Computed values

With LAK, we obtain for Pb2RbBr5 in No. 140 a formation energy of -1.36 eV/atom. With r2SCAN0, we obtain for Rh2Gd in No. 227 a formation energy of -0.84 eV/atom. Experiment gives Rh2Gd (Fd-3m) a formation enthalpy of -196.2 kJ/mol (powder, direct synthesis calorimetry). With rVV10, we obtain for HfCs2F6 in No. 164 a formation energy of -3.60 eV/atom. Calculations on SiI4 in Pa-3 with vdW-DF3-opt2 yield a formation energy of -0.31 eV/atom. As measured, it has a formation enthalpy of -189.5 kJ/mol, or -0.3928 eV/atom (298 K). Calculations on LiOH in No. 129 with RPBE (remark: it relaxed far from the starting structure) yield a formation energy of -1.47 eV/atom. In the lab, it shows a formation enthalpy of -487.2 kJ/mol (tetragonal, 298 K). Calculations on CaV2O6 in C2/m with revTPSS (remark: it relaxed far from the starting structure) yield a formation energy of -2.58 eV/atom. As measured, CaV2O6 (C2/m) has a formation enthalpy of -2330 kJ/mol (298 K). With PET-OMat (a learned potential that was trained on PBE), at its own relaxed structure and not DFT's, we obtain for LuSi in No. 63 a formation energy of -0.79 eV/atom. Calculations on Sc2ZnS4 in No. 227 with vdW-DF2 yield a formation energy of -1.77 eV/atom. With optB88-vdW, we obtain for MgCu2-type Pt2Tm a formation energy of -1.13 eV/atom. Calculations on tetragonal CdP2 with HSE yield a formation energy of -0.20 eV/atom. With optB86b-vdW, we obtain for C15 V2Ta a formation energy of -0.10 eV/atom. With BEEF-vdW, we obtain for Laves phase CsBi2 in Fd-3m a formation energy of -0.34 eV/atom. Calculations on EuTiO3 in Pm-3m with GGA-PBE yield a formation energy of -3.13 eV/atom. With revPBE+D3, we obtain for delafossite InCuO2 in No. 166 a formation energy of -1.00 eV/atom. With GGA-PBEsol, we obtain for Rb(H2SeO3)(HSeO3) in P212121 a formation energy of -1.12 eV/atom. With r²SCAN, we obtain for K3Ta2AsSe11 in Cc a formation energy of -0.85 eV/atom. Calculations on YGa in Cmcm with BEEF-vdW yield a formation energy of -0.65 eV/atom. When YGa (Cmcm) is measured, the formation enthalpy is -140 kJ/mol (powder, high-temperature direct synthesis calorimetry). With revTPSS, we obtain for CuLaOTe in No. 129 a formation energy of -1.89 eV/atom. With RPA, we obtain for AlB2-type TiB2 in No. 191 (geometry: r2SCAN) (remark: from hcp Ti) a formation energy of -1.05 eV/atom. Measurements on it find a formation enthalpy of -321.9 kJ/mol (298 K, electromotive force). With optB86b-vdW, we obtain for chalcopyrite AgAlS2 in I-42d a formation energy of -0.80 eV/atom. Calculations on SnTiRh2 in No. 139 with optB86b-vdW yield a formation energy of -0.74 eV/atom. Calculations on CsCl-type CsAu in Pm-3m with optB86b-vdW yield a formation energy of -0.37 eV/atom. Calculations on 1:2 ordered perovskite Ta2MgBa3O9 with PBE+D3 yield a formation energy of -3.10 eV/atom. With r2SCAN+D3, we obtain for rock-salt LaTe in Fm-3m a formation energy of -1.85 eV/atom. In the lab, it shows a formation enthalpy of -279.2 kJ/mol (298 K, Knudsen effusion mass spectrometry).